Simulation summary

RbKAuSb [No. 11] by DSH => calculated largest energy gap near the Fermi level 1.905 eV, calculated highest occupied to lowest unoccupied eigenvalue gap 1.905 eV
scheelite-type CaMoO4 [I41/a] by HISS => calculated largest energy gap near the Fermi level 5.598 eV, calculated highest occupied to lowest unoccupied eigenvalue gap 5.598 eV; vs measured: band gap 4.5 eV (tetragonal scheelite, single crystal, optical absorption)